Calculated properties

Q: What does r2SCAN+rVV10 give for C$_{6}$H$_{13}$Cl$_{2}$NO$_{2}$PtS (P$\bar{1}$, No. 2)?
A: The mean atomic volume is 10.7 Å^3/atom.
As measured, C6H13Cl2NO2PtS (P-1) has a volume of 11.41 Å³/atom (296 K, diffraction).

Q: What does DFT (r2SCAN) give for Pd$_{6}$BBi$_{2}$ (Fm$\bar{3}$m, No. 225)?
A: The mean atomic volume is 16.6 Å^3/atom.

Task: estimate the DFT (r2SCAN) result for La4ScAg3 (Pmmm).
Answer: mean atomic volume 28.4 Å^3/atom

Task: estimate the DFT (r2SCAN) result for Cu$_{3}$Er$_{2}$RbSe$_{5}$ (Cmcm, No. 63).
Answer: mean atomic volume 22.7 Å^3/atom
In the lab, Cu3Er2RbSe5 (Cmcm) shows a volume of 22.87 Å³/atom (diffraction).

Task: estimate the DFT (r2SCAN) result for Sn$_{3}$Nb$_{12}$As (Pmmm, No. 47).
Answer: mean atomic volume 18.2 Å^3/atom

Q: What does r2SCAN+U give for Li$_{2}$CrVP$_{4}$O$_{14}$ (P1, No. 1)?
A: The mean atomic volume is 11.6 Å^3/atom.

Q: What does r2SCAN+U+rVV10 give for InCrBr2Cl (P4/mmm)?
A: The mean atomic volume is 26.6 Å^3/atom.

Q: What does DFT (r2SCAN) give for Sc$_{8}$PTe$_{3}$Se$_{3}$ (R$\bar{3}$m, No. 166)?
A: The mean atomic volume is 23.6 Å^3/atom.

Task: estimate the DFT (r2SCAN) result for In$_{4}$PtIrBa$_{2}$ (Amm2, No. 38).
Answer: mean atomic volume 26.6 Å^3/atom

Task: estimate the DFT (r2SCAN) result for ScAuGa (P-6m2).
Answer: mean atomic volume 18.3 Å^3/atom

Task: estimate the DFT (r2SCAN) result for Al$_{2}$Pd$_{3}$Sc (P4/mmm, No. 123).
Answer: mean atomic volume 15.3 Å^3/atom

Q: What does DFT (r2SCAN) give for Ti2MoGe2 (P4/mbm)?
A: The mean atomic volume is 15.6 Å^3/atom.

Task: estimate the r2SCAN+rVV10 result for Cs2NiSb2 (Cmcm).
Answer: mean atomic volume 36.5 Å^3/atom

Task: estimate the r2SCAN+rVV10 result for Ga$_{5}$AgBa$_{7}$Se$_{15}$ (P31c, No. 159).
Answer: mean atomic volume 29.0 Å^3/atom

Q: What does r2SCAN+rVV10 give for C8H12Cl6N6O2Sn (P-1)?
A: The mean atomic volume is 12.1 Å^3/atom.
Experimentally, C8H12Cl6N6O2Sn (P-1) has a volume of 12.55 Å³/atom (295 K, diffraction).

Q: What does r2SCAN+rVV10 give for C$_{12}$H$_{17}$BrO$_{2}$ (P$\bar{1}$, No. 2)?
A: The mean atomic volume is 8.7 Å^3/atom.

Task: estimate the DFT (r2SCAN) result for CdLi$_{2}$Cs$_{2}$F$_{6}$ (C2/m, No. 12).
Answer: mean atomic volume 17.3 Å^3/atom

Q: What does DFT (r2SCAN) give for Pd$_{9}$Mn$_{7}$ (I4/mmm, No. 139)?
A: The mean atomic volume is 14.8 Å^3/atom.

Task: estimate the r2SCAN+rVV10 result for OsNaCl$_{6}$ (P4$_{2}$/m, No. 84).
Answer: mean atomic volume 24.8 Å^3/atom

Q: What does DFT (r2SCAN) give for Tl$_{5}$FrF$_{6}$ (C2/m, No. 12)?
A: The mean atomic volume is 23.2 Å^3/atom.

Task: estimate the r2SCAN+U result for CuMn$_{2}$Ti$_{3}$P$_{6}$O$_{24}$ (P1, No. 1).
Answer: mean atomic volume 12.3 Å^3/atom

Task: estimate the DFT (r2SCAN) result for V2CoIrGe2 (Pm).
Answer: mean atomic volume 15.0 Å^3/atom

Task: estimate the DFT (r2SCAN) result for In$_{2}$Pd$_{4}$YSr (P$\bar{6}$m2, No. 187).
Answer: mean atomic volume 21.7 Å^3/atom

Q: What does DFT (r2SCAN) give for RbCs$_{4}$F$_{6}$ (R$\bar{3}$c, No. 167)?
A: The mean atomic volume is 25.2 Å^3/atom.